DFT results

Task: estimate the DFT (PBE) result for B2AsSb (P3m1, No. 156).
Answer: atomic volume 16.2 Å³/atom

Q: What does vdW-DF-cx give for V2MnCo (P4/mmm, No. 123)?
A: The atomic volume is 11.6 Å³/atom.

When GaP (F-43m) is measured, the volume is 20.24 Å³/atom (diffraction).
Task: estimate the PET-OMat-S (machine-learned potential) result for zinc-blende GaP (F-43m, No. 216).
Answer: atomic volume 20.9 Å³/atom

Q: What does DFT (PBEsol) give for Sr4MgZnN4 (Cmmm) (remark: doubtful: it relaxed to a cell whose proportions differ from the given one's by over 8%)?
A: The atomic volume is 19.2 Å³/atom.

When CdCl2 (R-3m) is measured, the volume is 24.94 Å³/atom (diffraction).
Task: estimate the r2SCAN+rVV10 result for CdCl2 (P-4m2, No. 115).
Answer: atomic volume 27.4 Å³/atom

Task: estimate the DFT (PBEsol) result for MgCd2Hg3S6 (Cm, No. 8).
Answer: atomic volume 24.6 Å³/atom

Measurements on Fe2O3 (R-3c) find a volume of 10.09 Å³/atom (diffraction).
Task: estimate the DFT (PBE) result for Fe2O3 (R-3c, No. 167).
Answer: atomic volume 8.9 Å³/atom

Q: What does DFT (PBEsol) give for SnGeSi6O16 (C2, No. 5)?
A: The atomic volume is 15.4 Å³/atom.

Task: estimate the PET-OMat-S (machine-learned potential) result for D019 Mg3Sn.
Answer: atomic volume 22.7 Å³/atom

Q: What does MACE-MPA-0 (machine-learned potential) give for MgZnO2 (Pm, No. 6)?
A: The atomic volume is 12.3 Å³/atom.

Task: estimate the SevenNet-0 (machine-learned potential) result for Zn2STe (R3m, No. 160).
Answer: atomic volume 24.8 Å³/atom

Task: estimate the DFT (PBEsol) result for Ca3Ag3AsP2 (P-62m, No. 189).
Answer: atomic volume 19.6 Å³/atom